DFT results

Crystal & Space group & System & Functional & Remark & Result & lab value \\
\hline
GaIn$_{2}$Li$_{4}$Sb & R$\bar{3}$m, #166 & - & AM05 & - & average DOS within approximately ±0.2 eV of the Fermi level 0.314 states/eV per atom & - \\
C15 TaV$_{2}$ & Fd$\bar{3}$m, #227 & - & PBE & doubtful: the average over energy may be far from the value at the Fermi level itself, and can even change the other way & average DOS within approximately ±0.2 eV of the Fermi level 1.365 states/eV per atom & - \\
rock-salt HfN & - & (001) plane strained biaxially by +1.2% & TPSS & - & average DOS within approximately ±0.2 eV of the Fermi level 0.303 states/eV per atom; ⟨v$_{F}$⟩ 10.83 10⁵ m/s & - \\
FeNiSe$_{2}$ & P$\bar{4}$m2, #115 & - & LDA & not the ground state & average DOS within approximately ±0.2 eV of the Fermi level 0.971 states/eV per atom; ⟨v$_{F}$⟩ 2.514 10⁵ m/s; spin polarisation in the vicinity of the Fermi level 30.58 %; largest single-site spin moment (m$_{max}$) 0.623 Bohr magnetons & - \\
Si$_{4}$Ti$_{3}$V & Pmmm, #47 & - & PBEsol & - & average DOS within approximately ±0.2 eV of the Fermi level 0.629 states/eV per atom & - \\
GeNi$_{2}$Pt$_{2}$Si$_{3}$ & Pm, #6 & (010) plane strained biaxially by -2% & LDA & - & average DOS within approximately ±0.2 eV of the Fermi level 0.324 states/eV per atom & - \\
stannite Cu$_{2}$MnS$_{4}$Sn & - & - & PBE & - & average DOS within approximately ±0.2 eV of the Fermi level 0.116 states/eV per atom; spin polarisation in the vicinity of the Fermi level 18.26 %; largest single-site spin moment (m$_{max}$) 4.114 Bohr magnetons & ordered moment 4.28 μB (for Mn, at 2 K, by neutron diffraction, on a single crystal) \\
CrNW & P4/nmm, #129 & ε_[110] = -1%, uniaxial & PBEsol & - & average DOS within approximately ±0.2 eV of the Fermi level 0.515 states/eV per atom; energy difference ΔE with respect to the unstrained lattice 2.128 meV atom⁻¹; uniaxial stress (tension positive) -6.846 GPa & - \\
α-MoSi$_{2}$ & - & - & PBE & - & average DOS within approximately ±0.2 eV of the Fermi level 0.086 states/eV per atom; modulus of rigidity (Hill average) 179.6 GPa; Young's modulus (Voigt–Reuss–Hill average) 417.2 GPa; energy per atom referenced to the P6222 structure -27.18 meV atom⁻¹ & shear modulus 166.5 GPa (tetragonal, about 96% dense, 6.041 g/cc), Young's modulus 407 GPa \\
ordered Cd$_{0.5}$Hg$_{0.5}$O & P4/mmm, #123 & - & PBE & - & average DOS within approximately ±0.2 eV of the Fermi level 0.172 states/eV per atom; ⟨v$_{F}$⟩ 3.488 10⁵ m/s & - \\
AgAlNiPt & Pmmm, #47 & - & LDA (VWN) & - & average DOS within approximately ±0.2 eV of the Fermi level 0.276 states/eV per atom; ⟨v$_{F}$⟩ 3.932 10⁵ m/s & - \\
CaHg$_{2}$Sb$_{2}$ & I4/mmm, #139 & under an applied pressure of 4 GPa & PBE & - & average DOS within approximately ±0.2 eV of the Fermi level 0.456 states/eV per atom & - \\
Ni3Fe & R-3m & - & PBE & - & average DOS within approximately ±0.2 eV of the Fermi level 1.181 states/eV per atom; ⟨v$_{F}$⟩ 2.747 10⁵ m/s; spin polarisation in the vicinity of the Fermi level -65.41 %; largest single-site spin moment (m$_{max}$) 2.449 Bohr magnetons & Ni3Fe (phase not stated): ordered moment 2.97 μB (for Fe, ordered alloy, order about 0.9 assumed, neutron diffraction) \\
NiAl2 & C2/m & -1.5% biaxial strain in the (001) plane & PBEsol & - & average DOS within approximately ±0.2 eV of the Fermi level 0.332 states/eV per atom; energy difference ΔE with respect to the unstrained lattice 4.476 meV atom⁻¹; mean in-plane stress (negative in compression) -3.630 GPa & - \\
TaReS2Se2 & P3m1, No. 156 & - & optB88-vdW & - & average DOS within approximately ±0.2 eV of the Fermi level 0.754 states/eV per atom & - \\
SrCaCu2O4 & P4/mmm & +1% biaxial strain in the (001) plane & PBE & - & average DOS within approximately ±0.2 eV of the Fermi level 0.193 states/eV per atom; energy difference ΔE with respect to the unstrained lattice 3.026 meV atom⁻¹; mean in-plane stress (negative in compression) 3.549 GPa & - \\
FeLaO$_{6}$PbTi & F$\bar{4}$3m, #216 & - & SCAN & doubtful: the run may have ended in a false, metastable or unconverged electronic or spin state & average DOS within approximately ±0.2 eV of the Fermi level 0.655 states/eV per atom; spin polarisation in the vicinity of the Fermi level -43.27 %; largest single-site spin moment (m$_{max}$) 2.008 Bohr magnetons & - \\
ordered Zr$_{0.5}$Ti$_{0.5}$Si$_{2}$ & F222, #22 & applied [100]–[010] shear of +3% & PBEsol & - & average DOS within approximately ±0.2 eV of the Fermi level 0.352 states/eV per atom; energy difference ΔE with respect to the unstrained lattice 4.406 meV atom⁻¹; shear stress 3.126 GPa & - \\
NiSi & Pmmn, #59 & +1.5% biaxial strain in (001), no Poisson relaxation & PBE & - & average DOS within approximately ±0.2 eV of the Fermi level 0.304 states/eV per atom; ⟨v$_{F}$⟩ 5.670 10⁵ m/s; energy difference ΔE with respect to the unstrained lattice 5.704 meV atom⁻¹; mean in-plane stress (negative in compression) 5.148 GPa & - \\
FeMnNi$_{6}$ & P4/mmm, #123 & (110) plane strained biaxially by +1.2% & PBEsol & - & average DOS within approximately ±0.2 eV of the Fermi level 0.755 states/eV per atom; spin polarisation in the vicinity of the Fermi level -35.75 %; largest single-site spin moment (m$_{max}$) 3.243 Bohr magnetons; energy difference ΔE with respect to the unstrained lattice 4.040 meV atom⁻¹; mean in-plane stress (negative in compression) 4.991 GPa & - \\
ordered GaAs$_{0.2}$Sb$_{0.8}$ & P4/mmm, #123 & - & LDA & - & average DOS within approximately ±0.2 eV of the Fermi level 0.494 states/eV per atom & - \\
NbSi$_{4}$Ti$_{2}$Zr & Pmm2, #25 & under an applied pressure of 5 GPa & PBEsol & - & average DOS within approximately ±0.2 eV of the Fermi level 0.530 states/eV per atom & - \\
ordered Cd$_{0.5}$Zn$_{0.5}$O & P4mm, #99 & using the SnZnO$_{2}$ cell parameters & LDA & - & average DOS within approximately ±0.2 eV of the Fermi level 0.197 states/eV per atom; ⟨v$_{F}$⟩ 4.858 10⁵ m/s & - \\
Al$_{4}$CuRu & Cmmm, #65 & (100) plane strained biaxially by -0.5% & optB88-vdW & - & average DOS within approximately ±0.2 eV of the Fermi level 0.366 states/eV per atom; energy difference ΔE with respect to the unstrained lattice 0.518 meV atom⁻¹; mean in-plane stress (negative in compression) -1.106 GPa & - \\
AuInO$_{2}$ & P6$_{3}$/mmc, #194 & ε_[11$\bar{2}$0] = +2.4%, uniaxial & PBEsol & doubtful & average DOS within approximately ±0.2 eV of the Fermi level 0.062 states/eV per atom & - \\
MoSe$_{3}$TaTe & - & 2D sheet, in-plane strain: -2%, biaxial & r2SCAN & - & average DOS within approximately ±0.2 eV of the Fermi level 0.539 states/eV per atom; energy difference ΔE with respect to the unstrained lattice 12.16 meV atom⁻¹; mean in-plane stress (σ$_{xx}$ + σ$_{yy}$)/2 (negative in compression) -2.147 N/m & - \\
cubic perovskite CaMoO$_{3}$ & - & - & PBEsol & doubtful & average DOS within approximately ±0.2 eV of the Fermi level 0.342 states/eV per atom & - \\
TaMnB4 & R3m & - & PBE & - & average DOS within approximately ±0.2 eV of the Fermi level 0.402 states/eV per atom; spin polarisation in the vicinity of the Fermi level 15.20 %; largest single-site spin moment (m$_{max}$) 1.445 Bohr magnetons & - \\
Ba$_{2}$NbO$_{6}$Sb & P4/mmm, #123 & - & SCAN & doubtful & average DOS within approximately ±0.2 eV of the Fermi level 0.156 states/eV per atom & - \\
TaGe2Sb & R3m & +3% biaxial strain in the (0001) plane & revPBE & - & average DOS within approximately ±0.2 eV of the Fermi level 0.564 states/eV per atom; ⟨v$_{F}$⟩ 3.315 10⁵ m/s & - \\
Ge$_{2}$NbSi$_{2}$Ti$_{3}$ & Pmmm, #47 & ε_[010] = +2.25%, uniaxial & PBEsol & doubtful: the k-mesh, or the interpolation on it, may be too coarse & average DOS within approximately ±0.2 eV of the Fermi level 0.621 states/eV per atom & - \\
CNTa$_{2}$W$_{2}$ & P2/m, #10 & ε_[100] = +1.5%, uniaxial & PBEsol & - & average DOS within approximately ±0.2 eV of the Fermi level 0.450 states/eV per atom; energy difference ΔE with respect to the unstrained lattice 2.452 meV atom⁻¹; uniaxial stress (tension positive) 4.164 GPa & - \\